Simulation summary

crystal & space group & system & theory & remark & result & measured \\
\hline
rhombohedral La8GeSe4S3 & R-3m & bromine dopant on a selenium site (site 2 of 2), dopant: Br, 25% & r²SCAN & - & lattice constant a 8.519 Å; lattice constant c 21.32 Å; mean distance from the doped site to its 6 nearest neighbours 3.214 Å; change in volume per atom 0.596 % & - \\
Y4TeSe2 & R-3m & P substituting for Se, 12.5% P & r²SCAN & - & lattice constant a 4.061 Å; lattice constant c 40.24 Å; mean distance from the doped site to its 6 nearest neighbours 2.762 Å; change in volume per atom -0.262 % & - \\
tetragonal CaPtGeSi2 & I4mm & lead dopant on a germanium site, site fraction 1/9 & r²SCAN & - & lattice constant a 4.307 Å; lattice constant c 10.06 Å; mean distance from the doped site to its 5 nearest neighbours 2.789 Å; change in volume per atom 1.750 % & - \\
TaRhNiZn & I-4m2 & - & r²SCAN & - & lattice constant a 3.884 Å; lattice constant c 7.250 Å & - \\
A15 V3Pd & - & gallium dopant on a palladium site, dopant: Ga, 25% & r²SCAN & - & lattice constant a 4.770 Å; mean distance from the doped site to its 12 nearest neighbours 2.615 Å; change in volume per atom -0.725 % & - \\
monoclinic SnGeS2Se2 & P21/m & silicon dopant on a tin site, site fraction 1/4 & r2SCAN+rVV10 & - & lattice constant a 6.218 Å; lattice constant b 3.588 Å; lattice constant c 12.10 Å; mean distance from the doped site to its 6 nearest neighbours 2.436 Å; change in volume per atom -2.363 % & - \\
orthorhombic Cs4Ag2PAs & Amm2 & - & HSE & - & lattice constant a 6.499 Å; lattice constant b 11.11 Å; lattice constant c 8.139 Å; density 4.823 g/cm³; mean distance to the nearest neighbour 3.107 Å; mean distance from Cs to its 15 nearest neighbours 4.013 Å & - \\
orthorhombic ordered TiSi0.5Ge1.5 & C222 & - & r²SCAN & - & lattice constant a 4.973 Å; lattice constant b 8.515 Å; lattice constant c 8.701 Å & - \\
tetragonal NaBH4 (sodium borohydride) & P42/nmc & - & r²SCAN & - & lattice constant a 4.270 Å; lattice constant c 5.777 Å & a = 4.332, c = 5.869 Å (10 K, neutron powder diffraction) \\
tetragonal Mg2HfZrRh4 & P4/mmm & - & r²SCAN & - & lattice constant a 4.488 Å; lattice constant c 6.348 Å & - \\
orthorhombic InGa3As2Sb2 & Cmm2 & germanium dopant on an arsenic site, dopant: Ge, 25% & r²SCAN & - & lattice constant a 8.468 Å; lattice constant b 8.517 Å; lattice constant c 6.023 Å; mean distance from the doped site to its 4 nearest neighbours 2.497 Å; change in volume per atom -0.162 % & - \\
monoclinic In3Ga4PAs6 & Cm & germanium dopant on an arsenic site (site 5 of 6), dopant: Ge, 5.56% & r²SCAN & - & lattice constant a 18.06 Å; lattice constant b 4.098 Å; lattice constant c 10.09 Å; change in volume per atom -0.051 % & - \\
rhombohedral Pt3Au & R-3m & - & r²SCAN & - & lattice constant a 2.792 Å; lattice constant c 28.08 Å & - \\
triclinic Cs2PbO2 & P-1 & - & HSE & - & lattice constant a 7.883 Å; lattice constant b 8.221 Å; lattice constant c 11.01 Å & - \\
monoclinic Ga4B3As7 & Cm & zinc dopant on a gallium site (site 3 of 4), site fraction 1/12 & r²SCAN & - & lattice constant a 6.455 Å; lattice constant b 3.729 Å; lattice constant c 21.88 Å; mean distance from the doped site to its 4 nearest neighbours 2.365 Å; change in volume per atom -0.461 % & - \\
ZrSnSe4 & - & sheet & r²SCAN & - & lattice constant a 3.805 Å; lattice constant b 6.712 Å; height between the outermost atoms 3.151 Å & - \\
monoclinic K2H2MnOF5 & P21/m & nitrogen dopant on an oxygen site, site fraction 1/4 & HSE & not the ground state & lattice constant a 6.043 Å; lattice constant b 8.157 Å; lattice constant c 6.444 Å; mean distance from the doped site to its 2 nearest neighbours 1.029 Å; change in volume per atom 0.391 % & - \\
triclinic Sc5SeS5 & P-1 & aluminum dopant on a scandium site (site 2 of 3), site fraction 1/15 & r²SCAN & - & lattice constant a 5.235 Å; lattice constant b 6.389 Å; lattice constant c 7.400 Å; mean distance from the doped site to its 6 nearest neighbours 2.514 Å; change in volume per atom -0.580 % & - \\
MnGaGe & I4/mmm & - & r²SCAN & - & lattice constant a 4.008 Å; lattice constant c 11.78 Å; density 6.926 g/cm³; mean distance to the nearest neighbour 2.530 Å; shortest distance between two atoms 2.488 Å & - \\
tetragonal WRh6Sn & P4/mmm & titanium dopant on a tungsten site, site fraction 1/4 & r²SCAN & - & lattice constant a 3.873 Å; lattice constant c 7.766 Å; mean distance from the doped site to its 12 nearest neighbours 2.709 Å; change in volume per atom -0.142 % & - \\
WPt2Ni & - & (100) slab, ~10 Å slab cut parallel to the {110} planes of the tetragonal parent structure & GGA-PBEsol & - & lattice constant a 3.789 Å; lattice constant b 7.739 Å; mean distance to the nearest neighbour 2.597 Å; height between the outermost atoms 7.603 Å & - \\
tetragonal Mg6LaIn2 & P4/mmm & - & r²SCAN & - & lattice constant a 4.608 Å; lattice constant c 10.53 Å & - \\
Bi2Te3-type indium(III) telluride & R-3m & silicon dopant on an indium site, site fraction 1/14 & rVV10 & - & lattice constant a 4.361 Å; lattice constant c 29.10 Å; mean distance from the doped site to its 6 nearest neighbours 2.995 Å; change in volume per atom -0.776 % & - \\
Ag4Mn3Te8 & R-3m & Bi substituting for Mn, 1 in 6 & r²SCAN & - & lattice constant a 8.290 Å; lattice constant c 21.21 Å; mean distance from the doped site to its 6 nearest neighbours 3.080 Å; change in volume per atom 4.144 % & - \\